{"formula": "Ba2N", "sg": "R-3m", "xc": "DFT-LDA", "atomic volume [A^3/atom]": 31.0, "expt.": "volume 35.03 Å³/atom (293 K, diffraction)"}
{"formula": "Mo4S7Te", "sg": "P3m1", "case": "neutral Mo vacancy (site 4 of 4), 36-atom cell, from the pure elements", "xc": "r²SCAN+D3(BJ)", "defect formation energy [eV]": 3.95}
{"formula": "NiAgCu2(100) slab", "sg": "I4/mmm", "case": "7.5 Å thick film", "xc": "DFT (PBEsol)", "workfunction [eV]": 4.70}
{"formula": "Ba2Pt6GeAs", "sg": "R-3m", "xc": "PET-MAD-S 1.6 (machine-learned potential)", "remark": "without LO-TO splitting", "highest phonon wavenumber at q = 0 (without LO–TO splitting) [1/cm]": 282}